First-principles data

Task: estimate the DFT-PBE result for Sn (P63/mmc).
Answer: c33 72.93 GPa, c44 18.35 GPa, Voigt-Reuss-Hill Poisson ratio ν_VRH 0.244, Vickers hardness H_V from an empirical formula 3.220 GPa, v_L (polycrystal) 3.451 km s⁻¹ and shear sound speed (polycrystalline) 2.009 km s⁻¹
Experiment gives Sn (I41/amd) a Poisson's ratio of 0.36, a Knoop hardness of 7.2 kgf/mm² (polycrystal, 50 g load), a longitudinal speed of sound of 3.43 km/s and a transverse speed of sound of 1.7 km/s.

Q: What does PBE+U give for RbTiV2O7 (P2/c)?
A: The average volume per atom is 14 Å3/atom.

Task: estimate the DFT-PBE result for the Ga-Sn compound GaSn3 (Fm-3m) (under 6 GPa pressure) (remark: doubtful).
Answer: average DOS within approximately ±0.2 eV of the Fermi level 0.579 states/eV per atom and avg. Fermi velocity v_F 11.13 10⁵ m/s

Task: estimate the DFT-PBEsol result for nickel(II) oxide (R-3m) ((11-20) biaxial strain, ε = +2%).
Answer: total magnetic moment per atom 0.0 μB/atom

Q: What does DFT (r2SCAN) give for the Ag-Cu-In-Sn compound Ag2Cu3InSn2 (Pm)?
A: The average volume per atom is 18 Å3/atom.

Q: What does DFT (r2SCAN) give for a 2D form of Sn2CO2?
A: The theoretical direct gap E_g,dir is 1.367 eV.

Task: estimate the PET-OMat-S (machine-learned potential) result for Mg3CTe (Pm-3m) (-0.8% biaxial strain in the (001) plane).
Answer: E(ε) − E(0) 0.983 meV atom⁻¹ and mean in-plane stress σ_∥ (positive = tensile) -1.106 GPa

Task: estimate the TASK result for PZT 50/50 (R3m).
Answer: theoretical band gap E_g 3.5 eV